Task: estimate the the RPA on formation and cohesion (on r2SCAN's orbitals) result for C14 FeBe2 (P6_3/mmc).
Answer: formation energy from exact exchange plus RPA correlation (EXX+RPA) -0.24 eV atom⁻¹ and E_coh (RPA) 3.78 eV atom⁻¹

Q: What does the RPA on formation and cohesion (on r2SCAN's orbitals) give for La1 Sb2 (Cmce)?
A: The formation energy from exact exchange plus RPA correlation (EXX+RPA) is -0.97 eV atom⁻¹.
As measured, it has a formation enthalpy of -276 kJ/mol (300 K, direct-reaction isoperibol calorimetry).